DFT results

crystal & space group & system & functional & remark & result & lab value \\
\hline
trigonal Zn8S5Te3 & P3m1 & Hg substituting for Zn (Hg_Zn) (site 6 of 8), on 1 of 32 sublattice sites & MACE-MPA-0 (machine-learned potential) & - & substitution energy E_sub 1.24 eV & - \\
orthorhombic titanium silicide (Ti5Si) & Cmmm & - & HSE & - & density of states N(E) averaged over approximately EF ± 0.4 eV 0.726 states/eV per atom & - \\
2H-WTe2 & P63/mmc & - & DD-RSH-CAM & - & calculated largest gap near EF 1.154 eV; calculated electronic gap between occupied and empty levels 1.154 eV & WTe2 (1T', 6-layer polytype): band gap = 0.06 eV (quantum spin Hall monolayer on bilayer graphene/6H-SiC, scanning tunneling spectroscopy) \\
tetragonal tantalum silicide (Ta2Si) & I4/mcm & In substituting for Si (In_Si), 12.5% In substitution & HSE & - & density of states N(E) averaged over approximately EF ± 0.4 eV 0.441 states/eV per atom & - \\
monoclinic barium lanthanum hafnium oxide (Ba2LaHfO6) & C2/m & Zr substituting for Hf (Zr_Hf), on 1 of 4 sublattice sites & GGA-PBEsol & - & substitution energy E_sub 0.23 eV & - \\
trigonal thorium lead bromide (ThPbBr6) & P-31c & - & GGA-PBEsol & - & average electronic part of the relative permittivity 4.431; directionally averaged long-wavelength refractive index 2.105; signed birefringence (nε − nω) 0.046 & - \\
CsNa2F3 & Immm & - & HSE & - & calculated bandgap energy 7.66 eV & - \\
tetragonal hafnium chromium nitride (HfCrN) & P4/nmm & (100) surface, 7.7 Å slab & PBEsol+DMFT & - & max. long-lived d moment (PM state) 1.912 μ_B; maximum equal-time d-shell moment 2.773 μ_B; quasiparticle mass renormalisation 2.440 & - \\
tetragonal intermetallic Co3CuAl2 & P4mm & neutral Al vacancy (V_Al) (next to 4 Al, 6 Co and 4 Cu), calculated in a cell of 24 atoms & PBEsol+DMFT & - & max. long-lived d moment (PM state) 0.673 μ_B; maximum equal-time d-shell moment 1.538 μ_B & - \\
tetragonal intermetallic IrCoGa2 & P4/mmm & Rh substituting for Co (Rh_Co), on 1 of 8 sublattice sites & r²SCAN & - & density of states N(E) averaged over approximately EF ± 0.4 eV 0.283 states/eV per atom; spin polarisation in the vicinity of the Fermi level 15.67 %; max. atomic spin moment ms 1.069 μ_B & - \\
monoclinic intermetallic LaAg4Zn8 & C2/m & - & vdW-DF & - & density of states N(E) averaged over approximately EF ± 0.4 eV 0.459 states/eV per atom & - \\
Sc6InAlN8 & P-42m & neutral Sc vacancy (site 2 of 3), 32-atom cell & r²SCAN & doubtful: the cell, or its vacuum, may be too small for this result & average outward relaxation of the first-neighbor shell around the defect 0.402 angstrom; greatest distance moved by any host atom 0.412 angstrom & - \\
CaAu2GaAl & P4/nmm & - & GGA-PBEsol & - & density of states N(E) averaged over approximately EF ± 0.2 eV 0.431 states/eV per atom; Hill-averaged shear modulus GH 21.08 GPa; isotropic Young's modulus in the Voigt–Reuss–Hill (VRH) scheme 58.59 GPa; elastic stiffness coefficient c11 110.4 GPa; elastic stiffness coefficient c12 64.02 GPa; elastic stiffness coefficient c13 83.64 GPa & - \\
rhombohedral nickel platinum oxide (NiPtO3) & R-3 & - & r2SCAN0 & not the ground state & calculated largest gap near EF 4.332 eV; calculated electronic gap between occupied and empty levels 4.332 eV; max. atomic spin moment ms 1.765 μ_B & - \\
perovskite SrFeO3 & - & - & LDA+SOC & - & calculated bandgap energy 0.00 eV & SrFeO3 (Pm-3m): band gap = 0.0 eV (film, ellipsometry) \\
orthorhombic zirconium palladium antimonide (ZrPdSb) & Pnma & neutral antisite Pd on the Zr sublattice (Pd_Zr), 24-atom cell, chemical potentials of the pure elements & r2SCAN+SOC & doubtful: it includes the strain energy of another functional's geometry & formation enthalpy 1.25 eV & - \\
Ta2W2C3Si & C2/m & - & GGA-PBEsol & - & ΘD (elastic) 342.3 K & - \\
orthorhombic indium gallium aluminum arsenide (In2GaAl2As5) & Imm2 & (010) surface, 8.3 Å slab & HSE & - & calculated minimum direct band gap 1.859 eV & - \\
triclinic intermetallic Mg4ZnIn5 & P-1 & (100) surface, 10.1 Å slab & r²SCAN & - & mean nearest-neighbor separation 3.016 angstrom; slab thickness d between the centres of the outermost atoms 9.210 angstrom; shortest interatomic distance 2.969 angstrom & - \\
hexagonal yttrium nickel germanide (Y2NiGe3) & P6/mmm & Pt substituting for Ni (Pt_Ni), on 1 of 4 sublattice sites & SCAN+rVV10 & - & density of states N(E) averaged over approximately EF ± 0.4 eV 0.348 states/eV per atom & - \\
hexagonal nickel tin telluride (Ni2SnTe2) & P6_3/mmc & two-dimensional (2D) nanosheet, 3L & DFT-LDA & - & cleaving energy 0.64 J/m^2 & - \\
hexagonal intermetallic BaAu4In6 & P-6m2 & - & GGA-PBEsol & doubtful & density of states N(E) averaged over approximately EF ± 0.4 eV 0.383 states/eV per atom & - \\
CsCl-type RhIn & - & Cd substituting for Rh (Cd_Rh), on 1 of 16 sublattice sites & r²SCAN & - & a 3.223 angstrom; average distance from the impurity site to the 8 nearest atoms 2.880 angstrom; relative variation of the volume per atom 1.750 % & - \\
monoclinic PtTa2S4Se2 & C2/m & two-dimensional (2D) nanosheet, 1-layer-thick film & DFT-LDA & - & work function 5.47 eV & - \\